According to MACE-MPA-0+D3(BJ) (machine-learned potential), Cd2Hg4SeS5 (space group Cm) has a V/N of 26 Å3/atom.
According to LDA, RbNa2F3 (rubidium sodium fluoride) (space group Immm) has a V/N of 15 Å3/atom.
At the r2SCAN+SOC level, Ta3Nb3As3Sb2P (space group C2) (-2.25% biaxial strain in the (001) plane) shows a V/N of 18 Å3/atom.
According to r2SCAN, PdCu2Al3 intermetallic (space group P4/mmm) has a V/N of 13 Å3/atom.
At the PET-OMat-S (machine-learned potential) level, SiSe2 (space group P41212) shows a V/N of 22 Å3/atom. In experiments on SiSe2 (Ibam), the volume is 28.25 Å³/atom (diffraction).
According to r2SCAN, Ta3W4Ti intermetallic (space group Pmm2) has a V/N of 17 Å3/atom.
At the PBEsol level, B20 AuBe shows a V/N of 13 Å3/atom. As measured, AuBe (P213) has a volume of 12.71 Å³/atom (diffraction).
According to r2SCAN+rVV10, SnPb2O4 (tin lead oxide) (space group P1) (biaxially strained by +4.5% in the (001) plane) has a V/N of 18 Å3/atom.